DFT results

At the r2SCAN+rVV10 level, Tl2Zn3Te4 in C222 shows a formation enthalpy of -0.39 eV atom⁻¹. At the GGA-PBEsol level, thorium ruthenium palladium antimonide (Th2RuPdSb4) in P-4m2 shows a formation enthalpy of -0.69 eV atom⁻¹. According to r²SCAN, sodium strontium silver hydride (Na2SrAgH5) in I4/mcm has a formation enthalpy of -0.33 eV atom⁻¹. At the r²SCAN level, CeTaC2 in Pnma shows a formation enthalpy of -0.55 eV atom⁻¹. At the r²SCAN level, Sc4Al8H in Amm2 shows a formation enthalpy of -0.47 eV atom⁻¹. According to r²SCAN, neodymium nickel lead antimonide (Nd4Ni2PbSb3) in Amm2 has a formation enthalpy of -0.99 eV atom⁻¹. At the r²SCAN level, scandium hafnium nitride (ScHf10N12) in R3m shows a formation enthalpy of -1.87 eV atom⁻¹. At the r2SCAN+rVV10 level, monoclinic lithium zirconium oxide in C2/c shows a formation enthalpy of -3.00 eV atom⁻¹. Experimentally, Li2ZrO3 (C2/c) has a formation enthalpy of -1777 kJ/mol, or -3.069 eV/atom (298.15 K, isoperibol solution calorimetry). At the r²SCAN level, NpO3F in Immm shows a formation enthalpy of -2.73 eV atom⁻¹. At the r2SCAN+rVV10 level, intermetallic Zr2RePd in Fm-3m shows a formation enthalpy of -0.47 eV atom⁻¹. According to r²SCAN, sodium lithium aluminum fluoride (Na2LiAlF6) in P2_1/c has a formation enthalpy of -3.44 eV atom⁻¹. At the r²SCAN level, intermetallic LaIrIn in P-62m shows a formation enthalpy of -0.77 eV atom⁻¹.